Computed values

CoKC₄O₄ [I4̄]; DFT (PBEsol); volume 17 Å³/atom; vs measured: CoKC4O4 (C2/c): volume = 17.84 Å³/atom (diffraction)
Sn₄Cu₂Ag [C2/m]; r2SCAN meta-GGA; volume 21 Å³/atom
ZrPt₃TeSe₇ [P3m1], +1.5% uniaxial deformation along [112̄0]; r2SCAN+D3(BJ); volume 23 Å³/atom
MnSn2 [I4/mmm]; MS-B86bl (remark: not the ground state); volume 22 Å³/atom; vs measured: MnSn2 (I4/mcm): volume = 20.13 Å³/atom (diffraction)